Task: estimate the HSE06+D3(BJ) result for beta-gold monoselenide in C2/m, monoclinic ([001] axis strained by +1.5%, remaining dimensions unchanged) (remark: without LO-TO splitting).
Answer: maximum zone-center phonon frequency (no LO-TO splitting) 237 1/cm

Q: What does DFT (PBEsol) give for ZrMo2SiC4 in P3m1, trigonal (remark: without LO-TO splitting)?
A: The maximum zone-center phonon frequency (no LO-TO splitting) is 753 1/cm.

Q: What does PET-OMat-S (machine-learned potential) give for V5Mo in Cmmm, orthorhombic (remark: without LO-TO splitting)?
A: The maximum zone-center phonon frequency (no LO-TO splitting) is 279 1/cm.

Task: estimate the rVV10 result for orthorhombic copper germanate ((001) plane strained biaxially by +1%, remaining dimensions unchanged) (remark: not the ground state; without LO-TO splitting).
Answer: maximum zone-center phonon frequency (no LO-TO splitting) 781 1/cm
Measurements on unstrained CuGeO3 (orthorhombic, Pmma) find a highest zone-centre phonon of 880 cm⁻¹ (powder, 300 K, FT-Raman spectroscopy).

Task: estimate the HSE06 hybrid DFT result for BaSr2Y in P4/mmm, tetragonal (remark: without LO-TO splitting).
Answer: maximum zone-center phonon frequency (no LO-TO splitting) 118 1/cm

Q: What does PET-OMat-S+D3(BJ) (machine-learned potential) give for CdGa4P4Te in R3m, rhombohedral (remark: without LO-TO splitting)?
A: The maximum zone-center phonon frequency (no LO-TO splitting) is 367 1/cm.

Q: What does DFT (PBEsol) give for Ba2Sc2O5 in C2/m (remark: without LO-TO splitting)?
A: The maximum zone-center phonon frequency (no LO-TO splitting) is 606 1/cm.

Q: What does PET-MAD-S 1.6 (machine-learned potential) give for HfAu4Si in Cmmm, orthorhombic (remark: without LO-TO splitting)?
A: The maximum zone-center phonon frequency (no LO-TO splitting) is 155 1/cm.

Task: estimate the DFT (PBEsol) result for Fe3PbSi2 in P-6m2, hexagonal (remark: without LO-TO splitting).
Answer: maximum zone-center phonon frequency (no LO-TO splitting) 343 1/cm

Q: What does r2SCAN meta-GGA give for Co3N in P-6m2 (remark: without LO-TO splitting)?
A: The maximum zone-center phonon frequency (no LO-TO splitting) is 555 1/cm.

Q: What does DFT (PBEsol) give for lithium peroxide (LiO) in P4_2/mnm, tetragonal (uniaxially strained by -1.6% along [100]) (remark: without LO-TO splitting)?
A: The maximum zone-center phonon frequency (no LO-TO splitting) is 879 1/cm.
Experiment gives unstrained LiO (P63/mmc) a highest zone-centre phonon of 788 cm⁻¹ (powder, Raman).

Task: estimate the r2SCAN meta-GGA result for In2Al5N4As3 in Cm, monoclinic (at the lattice parameters of In2Ga5N4As3) (remark: without LO-TO splitting).
Answer: maximum zone-center phonon frequency (no LO-TO splitting) 678 1/cm